C5H12N8O8 (I-4): calculated and measured properties

### Volume
| source | value | notes |
|---|---|---|
| r2SCAN+rVV10 | 8.3 Å³/atom | calculated |
| expt. | 8.94 Å³/atom | 293 K, diffraction |